Calculated properties

rs-AlN with 33.3 cation% Cr, fully relaxed, single Al32Cr16N48 SQS / r2SCAN (remark: not checked against measurements; an electronic state is unsure) / a: 4.091 Å
wurtzite AlN co-doped with Ga (16.7% of cation sites) and Lu (16.7% of cation sites), fully relaxed, single Al32Ga8Lu8N48 SQS / PBEsol (remark: not checked against measurements) / a: 3.224 Å / c: 5.095 Å
Hf-doped CaTiO3 perovskite (4 Hf replacing Ti per 8 f.u.), one special quasirandom structure, stress-free, space group P1, pseudo-cubic axes ordered a ≤ b ≤ c / r2SCAN+rVV10 (remark: not checked against measurements) / lattice constant a: 3.896 Å / length of lattice vector b: 3.899 Å / lattice constant c: 3.911 Å / formula-unit volume: 59.38 Å3 / average bond angle at anions shared by neighboring octahedra: 149.4 ° / maximum absolute deviation of the lattice angles α, β, γ from 90°: 1.5 °
180° domain boundary on (10-10) in wurtzite Al0.583Ga0.417N, IDB* (zigzag) domain wall, one random supercell of 216 sites, no configurational averaging / r2SCAN+rVV10 / single-domain lattice parameter a: 3.132 Å / c_single-domain: 5.066 Å
TiPt8 (space group I4/mmm) / RPBE / lattice constant a: 8.4615 Å / lattice constant c: 3.962 Å [lab value: a = 8.312, c = 3.897 Å (diffraction)]
wurtzite Al0.67Sc0.33N with 16.7% La on the cation sublattice, fully relaxed, single Al24Sc16La8N48 SQS / r2SCAN (remark: not checked against measurements) / a: 3.423 Å / c: 5.174 Å
wurtzite ZnO co-doped with Li (16.7% of cation sites) and Al (16.7% of cation sites), fully relaxed, single Zn32Li8Al8O48 SQS / r2SCAN (remark: not checked against measurements) / a: 3.194 Å / c: 5.101 Å
wurtzite GaN with Dy on 33.3% of the cation sites, stress-free, one quasi-random Ga32Dy16N48 cell / r2SCAN (remark: not checked against measurements) / a: 3.402 Å / c: 5.335 Å
a (001) superlattice of anatase TiO2 and SiO2, 2 and 2 cation planes in turn, stress-free, space group P21/m, the ideal anatase cell's axes a ≤ b / LDA (remark: not checked against measurements) / lattice constant a: 3.507 Å / length of lattice vector b: 3.567 Å / lattice constant c: 9.280 Å / formula-unit volume: 28.94 Å3 / maximum absolute deviation of the lattice angles α, β, γ from 90°: 4.3 °
perovskite SrTiO3:In,Ta (1 In_Ti + 1 Ta_Ti per 8 f.u.), most favorable arrangement found, cell and ions relaxed, space group P1, referred to pseudo-cubic axes a ≤ b ≤ c / PBEsol (remark: not checked against measurements; functionals give different space groups) / lattice constant a: 3.932 Å / length of lattice vector b: 3.934 Å / lattice constant c: 3.944 Å / formula-unit volume: 61.01 Å3 / average bond angle at anions shared by neighboring octahedra: 166.0 ° / maximum absolute deviation of the lattice angles α, β, γ from 90°: 0.2 °
α-diplatinum silicide / PBEsol / lattice constant a: 3.930 Å / lattice constant c: 5.941 Å [lab value: a = 3.933, c = 5.91 Å (tetragonal)]
NiCuSb2 (space group P-3m1) / PBEsol / lattice constant a: 4.0439 Å / lattice constant c: 5.0487 Å [lab value: a = 4.057, c = 5.134 Å (300 K, synchrotron powder XRD)]
wurtzite Al0.75Sc0.25N with Zn on 4.17% of the cation sites and Si on 4.17% of the cation sites, stress-free, one quasi-random Al32Sc12Si2Zn2N48 cell / r2SCAN (remark: not checked against measurements) / a: 3.221 Å / c: 5.017 Å
wurtzite AlN co-doped with Ca (16.7% of cation sites) and Hf (16.7% of cation sites), fully relaxed, single Al32Ca8Hf8N48 SQS / HSE06 (remark: not checked against measurements) / a: 3.303 Å / c: 5.144 Å
Li2AgIn (space group F-43m) / PBEsol / lattice constant a: 6.4837 Å [lab value: a = 6.58 Å (X-ray powder diffraction)]
ZnO, layered hexagonal, buckling suppressed by constraint, Mg dopant on 33.3% of cation sites, -1% biaxial strain relative to the wurtzite phase's (0001) plane, one Zn32Mg16O48 SQS cell / r2SCAN (remark: not checked against measurements) / a: 3.215 Å / c: 4.813 Å